First-principles data

When Al$_{3}$Cu [Pm$\bar{3}$m] is calculated with DFT (PBEsol), the theoretical bandgap energy is 0.00 eV. When GaN$_{4}$ScY$_{2}$ [Cm] is calculated with HSE06 hybrid DFT, the theoretical bandgap energy is 1.79 eV. When chalcopyrite As$_{2}$CdSi(110) surface (thickness t = 4.2 Å) is calculated with HSE06@PBE, the theoretical bandgap energy is 1.63 eV. When bulk As2CdSi (I-42d) is measured, the band gap is 1.55 eV. When orthorhombic CaCl$_{2}$(010) surface [Pnnm] (thickness t = 9.7 Å) is calculated with HSE06@PBE, the theoretical bandgap energy is 6.75 eV. As measured, bulk CaCl2 (Pnnm) has a band gap of 10.5 eV (single crystal, XPS and quantum yield). When a two-dimensional structure of SSeW [R3m] (2-layer) is calculated with PBE+D3(BJ), the theoretical bandgap energy is 1.08 eV. Experimentally, SSeW (R3m) has an optical gap of 1.84 eV (film, 1 layer, photoluminescence band centre). We ran DFT (PBEsol) on CrMgO$_{4}$ [Cmcm] and found that its theoretical bandgap energy is 2.31 eV. When C$_{2}$Ca(001) surface [I4/mmm] (thickness t = 6.3 Å) is calculated with HSE06 hybrid DFT, the theoretical bandgap energy is 3.57 eV. We ran DFT-LDA on Pb$_{2}$SSe(11$\bar{2}$0) surface [R$\bar{3}$m] (thickness t = 8.6 Å) and found that its theoretical bandgap energy is 1.17 eV. When bulk PbS0.5Se0.5 (alloy, Fm-3m) is measured, the band gap is 0.33 eV (300 K). We ran r2SCAN meta-GGA on the (0001) surface of Lu2S3 [R-3c] (9.0 Å film) and found that its theoretical bandgap energy is 2.92 eV. Experimentally, bulk Lu2S3 (R-3c) has a band gap of 3.2 eV. We ran HSE06 hybrid DFT on the (010) surface of huanzalaite (MgO$_{4}$W) (thickness t = 5.8 Å) and found that its theoretical bandgap energy is 5.42 eV. Experiment gives bulk MgO4W (P2/c) a band gap of 4.95 eV (77 K, excitation threshold of thermally stimulated luminescence). When AlCu(110) surface [P4/mmm] (thickness t = 15.8 Å) is calculated with DFT (PBE), the theoretical bandgap energy is 0.00 eV. When bulk AlCu (body-centered orthorhombic) is measured, the band gap is 0 eV (metallic, no gap). We ran DFT (PBE) on hexagonal Cl$_{3}$CsMg [P6$_{3}$/mmc] and found that its theoretical bandgap energy is 5.10 eV. In the lab, it shows a band gap of 8.5 eV. We ran HSE06 hybrid DFT on Al$_{4}$AsPSb$_{2}$ [Pm] and found that its theoretical bandgap energy is 1.14 eV. When Ge(111) surface (film thickness: 13.3 Å, termination: H) is calculated with HSE06 hybrid DFT, the theoretical bandgap energy is 0.91 eV. When a two-dimensional structure of SSe$_{7}$W$_{4}$ [R3m] (layer count 1) is calculated with PBE+D3(BJ), the theoretical bandgap energy is 1.63 eV. When C$_{2}$SiTa [R3m] is calculated with DFT (PBE), the theoretical bandgap energy is 0.00 eV.